Calculated properties

[HSE] Cs2InScBr6 (space group Fm-3m, no. 225): theoretical minimum vertical band gap = 3.025 eV
[HSE] cesium aluminate (CsAlO2) (space group Fd-3m, no. 227): theoretical minimum vertical band gap = 6.175 eV
[HSE06@PBE] Ga6TeS2Se3 (space group P321): theoretical minimum vertical band gap = 1.762 eV
[vdW-DF-cx] Mn4SeTe3 (space group Pmm2), +1.8% shear strain between [100] and [001]: theoretical minimum vertical band gap = 0.714 eV
[HSE] ordered In0.75Ga0.25Te0.5Se0.5 (space group C2, no. 5), [001] axis strained uniaxially by -0.8%: theoretical minimum vertical band gap = 0.739 eV
[HSE06@PBE] ordered Zn0.5Hg0.5I2 (space group P-4m2, no. 115), biaxially strained by +2.4% in the (001) plane, cell otherwise fixed: theoretical minimum vertical band gap = 2.454 eV
[HSE06@PBE] As4P3Br3, sheet, +2.4% uniaxial strain along a shortest lattice vector: theoretical minimum vertical band gap = 1.397 eV
[GW (G₀W₀@PBE)] fluorite zirconia: theoretical minimum vertical band gap = 5.113 eV [experimental value: ZrO2 (monoclinic, P21/c): smallest direct gap 5.3 eV (electron energy loss spectroscopy)]
[HSE06@PBE] Ga2AlAs3 (space group Imm2, no. 44), biaxial ε_∥ = +1.6%, (001) plane: theoretical minimum vertical band gap = 1.362 eV
[PW91] orthorhombic indium monosulfide: theoretical minimum vertical band gap = 1.576 eV [experimental value: smallest direct gap 2.58 eV (orthorhombic, single crystal, 10 K, optical absorption)]
[GGA-PBE] AlBiO4 (space group P3_121, no. 152): theoretical minimum vertical band gap = 1.249 eV
[HSE06@PBE] HfSnGe2O8 (space group Cmm2, no. 35), biaxial ε_∥ = +2.25%, (001) plane: theoretical minimum vertical band gap = 3.361 eV
[HSEsol] SbNbC2, two-dimensional (2D) nanosheet: theoretical minimum vertical band gap = 2.245 eV
[rev-vdW-DF2] tin selenide (SnSe) (space group Fm-3m, no. 225), using the SnS cell parameters: theoretical minimum vertical band gap = 0.396 eV [experimental value: unstrained SnSe (orthorhombic (GeS-type, Pnma)): smallest direct gap 1.07 eV (single crystal, 20 K, photoreflectance)]
[HSE06@PBE] hafnium silicate (HfSiO4) (space group I-4m2, no. 119): theoretical minimum vertical band gap = 5.861 eV
[GW (G₀W₀@PBE)] tetragonal hafnium oxide: theoretical minimum vertical band gap = 6.449 eV [experimental value: HfO2 (monoclinic, P21/c): smallest direct gap 5.61 eV (powder, 300 K, diffuse reflectance)]
[HSE06@PBE] Al2AsPO8 (space group I-4, no. 82), biaxially strained by +2.4% in the (001) plane, cell otherwise fixed: theoretical minimum vertical band gap = 6.557 eV
[r²SCAN] MgGa2N2F2 (space group F-43m, no. 216): theoretical minimum vertical band gap = 0.629 eV
[PBE0@PBE] ordered Mg0.5Cd0.25Zn0.25O (space group P4mm, no. 99), uniaxially strained by +1.6% along [110], zero transverse strain: theoretical minimum vertical band gap = 4.251 eV
[HSE06@PBE] ordered K2LiAs0.5P0.5 (space group Amm2, no. 38), biaxial ε_∥ = -1.5%, (001) plane: theoretical minimum vertical band gap = 1.694 eV
[HSE06@PBE] orthorhombic barium indate: theoretical minimum vertical band gap = 2.282 eV [experimental value: optical gap 2.94 eV (at an unstated temperature, by diffuse reflectance spectroscopy, on a polycrystal)]
[rSCAN] h-boron nitride: theoretical minimum vertical band gap = 4.102 eV [experimental value: BN (hexagonal (layered), P63/mmc): smallest direct gap 6.42 eV (film, 300 K, photocurrent excitation spectroscopy)]
[GGA-PBEsol] Cd2SeTe (space group P3m1), -1.5% biaxial strain in the (0001) plane (remark: doubtful: the gap is so narrow that the bands may be crossed or inverted): theoretical minimum vertical band gap = 0.128 eV
[revPBE] scandium niobate (ScNbO4) (space group P-4m2, no. 115): theoretical minimum vertical band gap = 2.158 eV [experimental value: ScNbO4 (monoclinic wolframite-type, P2/c): band gap 4.8 eV (powder, UV-vis diffuse reflectance)]